* tetragonal copper(I) aluminate (space group I-42d, #122): HSE06 mean atomic volume 11.0 Å³ per atom; vs lab value: CuAlO2 (R-3m): volume 10.04 Å³/atom (diffraction)